DFT results

Formula, Symmetry, Case, Functional, Remark, Result, measured
Ca3V2O7, I4/mmm, -, r²SCAN, -, cell length a 3.737 angstrom; unit-cell edge length c 19.46 angstrom; D_calc 4.084 g/cm³; average nearest-neighbor distance ⟨d_NN⟩ 2.013 angstrom, -
melilite-type Sr2MnGe2OS6, -, "spin-polarized, FM", r²SCAN, -, cell length a 9.541 angstrom; unit-cell edge length c 6.219 angstrom; D_calc 3.425 g/cm³; average nearest-neighbor distance ⟨d_NN⟩ 2.230 angstrom, "Sr2MnGe2OS6 (tetragonal, P-421m): a = 9.51 Å, density 3.45 g/cm³ (calculated from lattice parameters, X-ray)"
Ge2Si5C, P3m1, -, r²SCAN, -, cell length a 3.692 angstrom; unit-cell edge length c 12.30 angstrom; D_calc 3.405 g/cm³; average nearest-neighbor distance ⟨d_NN⟩ 2.199 angstrom; shortest C nearest-neighbour distance 1.919 angstrom; largest C–ligand distance in the first coordination shell 1.919 angstrom, -
Bi3S4, R-3m, -1.6% biaxial strain in the (0001) plane, r2SCAN+D3(BJ), -, cell length a 4.121 angstrom; unit-cell edge length c 37.01 angstrom; D_calc 6.912 g/cm³; average nearest-neighbor distance ⟨d_NN⟩ 2.769 angstrom; shortest Bi nearest-neighbour distance 2.710 angstrom; largest Bi–ligand distance in the first coordination shell 2.849 angstrom, -
Ba2MnCrO6, Fm-3m, under 10 GPa, r²SCAN, -, cell length a 7.705 angstrom; D_calc 6.935 g/cm³; average nearest-neighbor distance ⟨d_NN⟩ 2.075 angstrom; average of the 6 shortest interatomic distances from the Cr site 1.944 angstrom, -
FeCoSi, P3m1, -, PBEsol, -, cell length a 3.901 angstrom; unit-cell edge length c 4.813 angstrom; D_calc 7.481 g/cm³; average nearest-neighbor distance ⟨d_NN⟩ 2.365 angstrom; shortest Co nearest-neighbour distance 2.344 angstrom; largest Co–ligand distance in the first coordination shell 2.844 angstrom, -
InSb3S2Te4, Pm, +2% equibiaxial strain in (001), HSE06+D3, -, cell length a 7.344 angstrom; lattice parameter b 4.204 angstrom; unit-cell edge length c 10.19 angstrom; D_calc 5.696 g/cm³; average nearest-neighbor distance ⟨d_NN⟩ 2.737 angstrom; shortest In nearest-neighbour distance 2.508 angstrom, -
Pd5AuBi4, Immm, under 6 GPa, r²SCAN, -, cell length a 3.808 angstrom; lattice parameter b 8.691 angstrom; unit-cell edge length c 12.24 angstrom; D_calc 12.83 g/cm³; average nearest-neighbor distance ⟨d_NN⟩ 2.772 angstrom; shortest Pd nearest-neighbour distance 2.715 angstrom, -
In4AlPAs4, Cm, -, r²SCAN, -, cell length a 14.02 angstrom; lattice parameter b 4.219 angstrom; unit-cell edge length c 10.36 angstrom; D_calc 5.092 g/cm³; average nearest-neighbor distance ⟨d_NN⟩ 2.547 angstrom; β (conventional cell) 119.6 deg, -
HfZrMoTiO8, P222, -, HSE06, -, cell length a 4.921 angstrom; lattice parameter b 5.059 angstrom; unit-cell edge length c 5.066 angstrom; D_calc 7.130 g/cm³; average nearest-neighbor distance ⟨d_NN⟩ 1.953 angstrom; shortest O nearest-neighbour distance 1.865 angstrom, -
SbS2, C2/m, -3% equibiaxial strain in (001), r2SCAN+D3(BJ), -, cell length a 14.82 angstrom; lattice parameter b 3.785 angstrom; unit-cell edge length c 11.68 angstrom; D_calc 4.409 g/cm³; average nearest-neighbor distance ⟨d_NN⟩ 2.335 angstrom; shortest S nearest-neighbour distance 2.060 angstrom, -
MgZn3Hf4N8, C2, -, HSE06, -, cell length a 6.704 angstrom; lattice parameter b 9.694 angstrom; unit-cell edge length c 6.704 angstrom; D_calc 7.977 g/cm³; average nearest-neighbor distance ⟨d_NN⟩ 2.054 angstrom; β (conventional cell) 90.04 deg, -
La4Ge2SSe, Cmmm, under 2 GPa, r²SCAN, -, cell length a 8.612 angstrom; lattice parameter b 12.15 angstrom; unit-cell edge length c 4.304 angstrom; D_calc 5.989 g/cm³; average nearest-neighbor distance ⟨d_NN⟩ 3.023 angstrom; shortest La nearest-neighbour distance 3.009 angstrom, -
C6H6N2OS2, P21, -, r2SCAN+D3(BJ), -, cell length a 9.024 angstrom; lattice parameter b 4.688 angstrom; unit-cell edge length c 10.04 angstrom; D_calc 1.622 g/cm³; average nearest-neighbor distance ⟨d_NN⟩ 1.213 angstrom; β (conventional cell) 116.1 deg, -
36H-carborundum, -, -0.5% equibiaxial strain in (0001), PBEsol, -, cell length a 3.064 angstrom; unit-cell edge length c 90.74 angstrom; D_calc 3.250 g/cm³; average nearest-neighbor distance ⟨d_NN⟩ 1.878 angstrom; shortest Si nearest-neighbour distance 1.877 angstrom; largest Si–ligand distance in the first coordination shell 1.892 angstrom, "unstrained SiC (6H, P63mc): density 3.21 g/cm³; unstrained SiC (P3m1): a = 3.078, c = 90.65 Å (diffraction)"
In5Ga3Se8, P3m1, -1% [11-20] uniaxial strain, r2SCAN+D3(BJ), -, cell length a 3.914 angstrom; unit-cell edge length c 33.41 angstrom; D_calc 5.336 g/cm³; average nearest-neighbor distance ⟨d_NN⟩ 2.564 angstrom; shortest Se nearest-neighbour distance 2.498 angstrom; largest Se–ligand distance in the first coordination shell 2.620 angstrom, -
V4Pd, Fmmm, -, r²SCAN, -, cell length a 3.100 angstrom; lattice parameter b 4.280 angstrom; unit-cell edge length c 20.45 angstrom; D_calc 7.595 g/cm³; average nearest-neighbor distance ⟨d_NN⟩ 2.523 angstrom; shortest V nearest-neighbour distance 2.494 angstrom, -
orthorhombic AgCNS, -, +3% equibiaxial strain in (001), r²SCAN, -, cell length a 7.148 angstrom; lattice parameter b 11.59 angstrom; unit-cell edge length c 3.950 angstrom; D_calc 3.369 g/cm³; average nearest-neighbor distance ⟨d_NN⟩ 1.541 angstrom; shortest S nearest-neighbour distance 1.647 angstrom, "AgCNS (Pnnm): a = 7.043, b = 11.219, c = 4.083 Å (diffraction, on the paper's own axes); unstrained AgCNS (C2/c): density 3.746 g/cm³"
AlB2-type ZrB2, P6/mmm, -, r²SCAN, -, cell length a 3.167 angstrom; unit-cell edge length c 3.552 angstrom; D_calc 6.073 g/cm³; average nearest-neighbor distance ⟨d_NN⟩ 2.069 angstrom; shortest Zr nearest-neighbour distance 2.549 angstrom; largest Zr–ligand distance in the first coordination shell 2.549 angstrom, "a = 3.169, c = 3.53 Å (hexagonal), density 6.085 g/cm³"
Au3Cu, Pmmn, +0.8% biaxial strain in the (001) plane, r²SCAN, -, cell length a 4.729 angstrom; lattice parameter b 5.638 angstrom; unit-cell edge length c 4.884 angstrom; D_calc 16.69 g/cm³; average nearest-neighbor distance ⟨d_NN⟩ 2.788 angstrom; shortest Cu nearest-neighbour distance 2.806 angstrom, -
B2 cobalt monosilicide, -, -0.5% [111] uniaxial strain, PBEsol, -, cell length a 2.752 angstrom; D_calc 6.936 g/cm³; average nearest-neighbor distance ⟨d_NN⟩ 2.372 angstrom; shortest Co nearest-neighbour distance 2.372 angstrom; largest Co–ligand distance in the first coordination shell 2.387 angstrom; ⟨ε_⊥⟩ 0.179 %, "unstrained CoSi (cubic, P213): density 6.65 g/cm³"
FeBiO4, I41/a, under 6 GPa, r²SCAN, -, cell length a 5.051 angstrom; unit-cell edge length c 10.96 angstrom; D_calc 7.807 g/cm³; average nearest-neighbor distance ⟨d_NN⟩ 1.832 angstrom; shortest Fe nearest-neighbour distance 1.753 angstrom; largest Fe–ligand distance in the first coordination shell 1.753 angstrom, -
Ge6Si5C5, Cm, -, PBEsol, -, cell length a 13.67 angstrom; lattice parameter b 3.091 angstrom; unit-cell edge length c 12.74 angstrom; D_calc 4.540 g/cm³; average nearest-neighbor distance ⟨d_NN⟩ 1.945 angstrom; β (conventional cell) 120.1 deg, -
Ba3ZnAs2O, P4/mmm, under 2 GPa, r²SCAN, -, cell length a 4.567 angstrom; unit-cell edge length c 10.59 angstrom; D_calc 4.835 g/cm³; average nearest-neighbor distance ⟨d_NN⟩ 2.515 angstrom; shortest As nearest-neighbour distance 2.253 angstrom; largest As–ligand distance in the first coordination shell 2.253 angstrom, -
Fe2Co3Cu3, P-4m2, -, PBEsol, -, cell length a 3.556 angstrom; unit-cell edge length c 6.930 angstrom; D_calc 9.078 g/cm³; average nearest-neighbor distance ⟨d_NN⟩ 2.468 angstrom; shortest Fe nearest-neighbour distance 2.452 angstrom; largest Fe–ligand distance in the first coordination shell 2.515 angstrom, -
Sc2FeAlC, P4/mmm, under 9 GPa, r²SCAN, -, cell length a 4.438 angstrom; unit-cell edge length c 3.592 angstrom; D_calc 4.337 g/cm³; average nearest-neighbor distance ⟨d_NN⟩ 2.177 angstrom; shortest Fe nearest-neighbour distance 1.796 angstrom; largest Fe–ligand distance in the first coordination shell 1.796 angstrom, -
CaAu2GeS2Se2, C2, -, HSE06+D3, -, cell length a 10.79 angstrom; lattice parameter b 7.084 angstrom; unit-cell edge length c 6.443 angstrom; D_calc 6.027 g/cm³; average nearest-neighbor distance ⟨d_NN⟩ 2.374 angstrom; β (conventional cell) 125.4 deg, -
C4H7BrINTe2, Cc, under 6 GPa, HSE06, -, cell length a 16.20 angstrom; lattice parameter b 5.782 angstrom; unit-cell edge length c 11.72 angstrom; D_calc 4.277 g/cm³; average nearest-neighbor distance ⟨d_NN⟩ 1.443 angstrom; shortest I nearest-neighbour distance 2.724 angstrom, -
Ti4FeRh, P4/mmm, -0.5% [110] uniaxial strain, r²SCAN, -, cell length a 3.012 angstrom; unit-cell edge length c 9.684 angstrom; D_calc 6.619 g/cm³; average nearest-neighbor distance ⟨d_NN⟩ 2.611 angstrom; shortest Rh nearest-neighbour distance 2.655 angstrom; largest Rh–ligand distance in the first coordination shell 2.667 angstrom, -
Y4In2O, P21/m, -1% equibiaxial strain in (001), r²SCAN, -, cell length a 6.299 angstrom; lattice parameter b 6.789 angstrom; unit-cell edge length c 9.076 angstrom; D_calc 5.460 g/cm³; average nearest-neighbor distance ⟨d_NN⟩ 2.471 angstrom; shortest Y nearest-neighbour distance 2.204 angstrom, -
Au2Al2SeS3, C2, -, PBEsol, doubtful, cell length a 11.63 angstrom; average of the 4 shortest interatomic distances from the Au site 2.611 angstrom, -
YSc2In2N5, R3m, +2.25% uniaxial strain along [0001], r²SCAN, -, cell length a 3.297 angstrom; unit-cell edge length c 40.64 angstrom; D_calc 6.232 g/cm³; average nearest-neighbor distance ⟨d_NN⟩ 2.315 angstrom; shortest Sc nearest-neighbour distance 2.278 angstrom; largest Sc–ligand distance in the first coordination shell 2.322 angstrom, -